BeAg2GeS4 (space group I-4, tetragonal)
functional: r2SCAN
V/N: 19.7 Å^3/atom

Ti2Co5NiAl4 (space group I4/mmm), +1% uniaxial strain along [001]
functional: SevenNet-0 (machine-learned potential)
V/N: 12.3 Å^3/atom

ordered Mo0.5W0.5O3 (space group P4mm, tetragonal)
functional: r2SCAN
V/N: 14.1 Å^3/atom

C10H6N4O4 (space group Fmmm, orthorhombic), under an applied pressure of 1.5 GPa
functional: PET-MAD-S 1.6+D3(BJ) (machine-learned potential)
V/N: 8.9 Å^3/atom
experiment: C10H6N4O4 (Fmmm) at ambient pressure: volume 9.86 Å³/atom (293 K, diffraction)

BeHgZn8Se6Te4 (space group C2, monoclinic)
functional: PET-OMat-S (machine-learned potential)
V/N: 25.8 Å^3/atom

Fe5Co2Ni (space group I4/mmm, tetragonal), ε_biax = +1% in the (001) plane
functional: PET-OMat-S (machine-learned potential)
V/N: 11.6 Å^3/atom

Au2CuSn4 (space group C2/m), +3% biaxial strain in the (010) plane
functional: PET-OMat-S (machine-learned potential)
V/N: 24.0 Å^3/atom

zincblende MgSe, ε_biax = -3% in the (001) plane
functional: LDA
V/N: 24.8 Å^3/atom

ZnHg4Se2Te3 (space group I-4m2, tetragonal), ε_biax = -0.5% in the (001) plane
functional: r2SCAN
V/N: 31.6 Å^3/atom

Hf3SSeTe4 (space group P3m1, trigonal), ε_biax = -1.6% in the (0001) plane
functional: rev-vdW-DF2
V/N: 27.1 Å^3/atom

Ca2CuGa3Al4 (space group P-4m2, tetragonal)
functional: optB88-vdW
V/N: 19.7 Å^3/atom

Cd2Hg2SeTe3 (space group P3m1, trigonal)
functional: PBEsol
V/N: 32.8 Å^3/atom